{"compound": "Mn2NiAu", "space_group": "P4/mmm", "method": "PET-OMat-S (machine-learned potential)", "elastic constant C44 [GPa]": 77.96, "Poisson's ratio (Hill average)": 0.357, "longitudinal speed of sound in a polycrystal [km/s]": 4.481, "transverse speed of sound in a polycrystal [km/s]": 2.112, "elastic Debye temperature [K]": 291.9}
{"compound": "MgCdZnSe3", "space_group": "P3m1", "method": "MACE-MPA-0 (machine-learned potential)", "elastic constant C44 [GPa]": 29.64, "Poisson's ratio (Hill average)": 0.315, "longitudinal speed of sound in a polycrystal [km/s]": 4.173, "transverse speed of sound in a polycrystal [km/s]": 2.167, "elastic Debye temperature [K]": 260.6}
{"compound": "intermetallic Ag3Sn", "space_group": "Pm-3m, No. 221", "method": "WC", "elastic constant C44 [GPa]": 36.66, "Poisson's ratio (Hill average)": 0.379, "longitudinal speed of sound in a polycrystal [km/s]": 3.722, "transverse speed of sound in a polycrystal [km/s]": 1.644, "elastic Debye temperature [K]": 209.0}
{"compound": "InGa4As5", "space_group": "R3m", "method": "PET-OMat-S (machine-learned potential)", "elastic constant C44 [GPa]": 29.63, "Poisson's ratio (Hill average)": 0.251, "Vickers hardness (empirical estimate) [GPa]": 5.027, "longitudinal speed of sound in a polycrystal [km/s]": 4.431, "transverse speed of sound in a polycrystal [km/s]": 2.554, "elastic Debye temperature [K]": 288.8}
{"compound": "NiS (nickel(II) sulfide)", "space_group": "P4_2/mmc, No. 131", "method": "DFT-PBEsol", "elastic constant C44 [GPa]": 9.67, "Poisson's ratio (Hill average)": 0.413, "longitudinal speed of sound in a polycrystal [km/s]": 5.529, "transverse speed of sound in a polycrystal [km/s]": 2.124, "elastic Debye temperature [K]": 289.1, "measured": "NiS (P63/mmc): Debye temperature = 373 K (calorimetric, low-temperature heat capacity)"}
{"compound": "simple cubic germanium", "method": "rVV10", "elastic constant C44 [GPa]": 14.35}
{"compound": "cadmium zinc sulfide CdZnS2", "space_group": "P3m1, No. 156", "method": "Stillinger-Weber (force field)", "elastic constant C44 [GPa]": 31.84, "Poisson's ratio (Hill average)": 0.292, "longitudinal speed of sound in a polycrystal [km/s]": 5.360, "transverse speed of sound in a polycrystal [km/s]": 2.907, "elastic Debye temperature [K]": 343.8}
{"compound": "MnMoN2", "space_group": "P-6m2", "method": "MACE-MPA-0 (machine-learned potential)", "remark": "not the ground state", "elastic constant C44 [GPa]": 145.9, "Poisson's ratio (Hill average)": 0.238, "longitudinal speed of sound in a polycrystal [km/s]": 7.816, "transverse speed of sound in a polycrystal [km/s]": 4.580, "elastic Debye temperature [K]": 721.1}
{"compound": "bcc lithium", "method": "DFT-PBE", "elastic constant C44 [GPa]": 11.03, "Poisson's ratio (Hill average)": 0.361, "measured": "C44 = 9.6 GPa (single crystal), Poisson's ratio = 0.362"}
{"compound": "Ga3P2As", "space_group": "P3m1, No. 156", "method": "GFN1-xTB (tight binding)", "elastic constant C44 [GPa]": 31.87}
{"compound": "sodium tantalum niobium oxide Na2TaNbO6", "space_group": "P4/mmm, No. 123", "method": "MACE-MPA-0+D3(BJ) (machine-learned potential)", "elastic constant C44 [GPa]": 71.32, "Poisson's ratio (Hill average)": 0.272, "longitudinal speed of sound in a polycrystal [km/s]": 7.664, "transverse speed of sound in a polycrystal [km/s]": 4.286, "elastic Debye temperature [K]": 611.0}
{"compound": "thallium aluminum antimonide TlAlSb2", "space_group": "P-4m2, No. 115", "method": "MACE-MPA-0+D3(BJ) (machine-learned potential)", "elastic constant C44 [GPa]": 22.55, "Poisson's ratio (Hill average)": 0.354, "longitudinal speed of sound in a polycrystal [km/s]": 3.491, "transverse speed of sound in a polycrystal [km/s]": 1.660, "elastic Debye temperature [K]": 174.1}
{"compound": "Sr2AlNbO6 (strontium aluminum niobate)", "space_group": "P4/mmm, No. 123", "method": "PET-OMat-S (machine-learned potential)", "elastic constant C44 [GPa]": 105.2, "Poisson's ratio (Hill average)": 0.235, "longitudinal speed of sound in a polycrystal [km/s]": 7.632, "transverse speed of sound in a polycrystal [km/s]": 4.492, "elastic Debye temperature [K]": 639.3}
{"compound": "Mo2AsP", "space_group": "P-6m2", "method": "MACE-MPA-0 (machine-learned potential)", "elastic constant C44 [GPa]": 142.3, "Poisson's ratio (Hill average)": 0.253, "longitudinal speed of sound in a polycrystal [km/s]": 6.828, "transverse speed of sound in a polycrystal [km/s]": 3.929, "elastic Debye temperature [K]": 527.6}
{"compound": "B3NPAs", "space_group": "P3m1, No. 156", "method": "PET-OMAD-S (machine-learned potential)", "elastic constant C44 [GPa]": 127.6}
{"compound": "intermetallic HfCo4Al8", "space_group": "I4/mmm, No. 139", "method": "MACE-MPA-0 (machine-learned potential)", "elastic constant C44 [GPa]": 59.62}